Computed values

Within DFT (r2SCAN), monoclinic Mg$_{2}$Rh$_{2}$Ga$_{3}$ (C2/m) (remark: doubtful) is found to have a lattice constant a of 9.470 Å and a lattice constant c of 6.896 Å. trigonal strontium astatide (P-3m1) was studied in HSE06+D3, where its lattice constant a equals 4.849 Å, its lattice constant c equals 7.366 Å, its density equals 5.619 g/cm³, its mean distance to the nearest neighbour equals 3.381 Å and its mean distance from Sr to its 6 nearest neighbours equals 3.381 Å. Within DFT-PBEsol, tetragonal CsGeClBr$_{2}$ (P4mm) is found to have a lattice constant a of 5.474 Å, a lattice constant c of 5.328 Å, a density of 4.168 g/cm³, a mean distance to the nearest neighbour of 2.808 Å and a mean distance from Ge to its 3 nearest neighbours of 2.618 Å. A two-dimensional structure of cadmium bromide (2L, θ = 180°, Br atop Br) was studied in r²SCAN+D3(BJ), where its lattice constant a equals 3.983 Å, its mean distance to the nearest neighbour equals 2.788 Å, its height between the outermost atoms equals 10.15 Å and its spacing of the two layers' centres equals 6.990 Å. tetragonal MgRu$_{2}$CoC (P4/mmm) was studied in DFT-PBEsol, where its lattice constant a equals 4.013 Å, its lattice constant c equals 3.739 Å, its density equals 8.202 g/cm³, its mean distance to the nearest neighbour equals 2.099 Å and its mean distance from Ru to its 2 nearest neighbours equals 2.006 Å. Within DFT-PBEsol, cubic Co$_{2}$GaGe (Fm-3m) is found to have a lattice constant a of 5.716 Å, a density of 9.252 g/cm³, a mean distance to the nearest neighbour of 2.475 Å and a mean distance from Ga to its 8 nearest neighbours of 2.475 Å. Within DFT (r2SCAN), hexagonal SrCuP (P-6m2) is found to have a lattice constant a of 4.072 Å, a lattice constant c of 4.338 Å, a density of 4.856 g/cm³, a mean distance to the nearest neighbour of 2.633 Å and a mean distance from Cu to its 3 nearest neighbours of 2.351 Å. Within DFT (r2SCAN), cubic LiNbFeSn (F-43m) is found to have a lattice constant a of 6.120 Å, a density of 7.951 g/cm³, a mean distance to the nearest neighbour of 2.650 Å and a mean distance from Nb to its 8 nearest neighbours of 2.650 Å. rhombohedral CsRb$_{2}$Au$_{3}$As$_{2}$ (R-3m) was studied in hybrid DFT (HSE06), where its lattice constant a equals 6.513 Å, its lattice constant c equals 20.85 Å, its density equals 6.792 g/cm³, its mean distance to the nearest neighbour equals 2.928 Å and its mean distance from Rb to its 14 nearest neighbours equals 3.794 Å. GdH3 (P63/mmc) was studied in DFT-PBEsol, where its lattice constant a equals 3.680 Å, its lattice constant c equals 6.579 Å, its density equals 6.897 g/cm³, its mean distance to the nearest neighbour equals 2.074 Å and its mean distance from Gd to its 11 nearest neighbours equals 2.277 Å. In experiments on GdH3 (P63/mmc), a = 3.73, c = 6.71 Å (LaF3 type (tysonite)). In experiments on GdH3 (P-3c1), the density is 6.57 g/cm³. orthorhombic Ni$_{2}$CuPb (Pmmn) was studied in DFT (r2SCAN), where its lattice constant a equals 4.321 Å, its lattice constant b equals 5.485 Å, its lattice constant c equals 4.665 Å, its density equals 11.66 g/cm³, its mean distance to the nearest neighbour equals 2.546 Å and its mean distance from Cu to its 12 nearest neighbours equals 2.706 Å. tetragonal ScCo$_{2}$Ga$_{2}$ (I4/mmm) was studied in DFT (r2SCAN), where its lattice constant a equals 3.928 Å, its lattice constant c equals 9.602 Å, its density equals 6.775 g/cm³, its mean distance to the nearest neighbour equals 2.440 Å and its mean distance from Ga to its 5 nearest neighbours equals 2.321 Å. Within r²SCAN+rVV10, a two-dimensional structure of Mn$_{2}$Ga$_{2}$Se$_{5}$ (remark: not the ground state) is found to have a lattice constant a of 3.863 Å, a mean distance to the nearest neighbour of 2.471 Å and a height between the outermost atoms of 12.77 Å. Within DFT-PBEsol, tetragonal MnIrPt$_{2}$ (P4/mmm) (remark: not the ground state) is found to have a lattice constant a of 3.813 Å, a lattice constant c of 3.887 Å, a density of 18.72 g/cm³, a mean distance to the nearest neighbour of 2.697 Å and a mean distance from Ir to its 12 nearest neighbours of 2.714 Å. A15 V$_{3}$Pt (Pm-3n) was studied in DFT (r2SCAN), where its lattice constant a equals 4.783 Å, its density equals 10.56 g/cm³, its mean distance to the nearest neighbour equals 2.462 Å and its mean distance from Pt to its 12 nearest neighbours equals 2.674 Å. When V3Pt (Pm-3n) is measured, a = 4.814 Å (diffraction). Within DFT-PBEsol, Ti2Cu3 (I4/mmm) is found to have a lattice constant a of 3.087 Å, a lattice constant c of 14.03 Å, a density of 7.114 g/cm³, a mean distance to the nearest neighbour of 2.572 Å and a mean distance from Cu to its 14 nearest neighbours of 2.759 Å. As measured, Ti2Cu3 (I4/mmm) has a = 3.14, c = 13.962 Å (diffraction).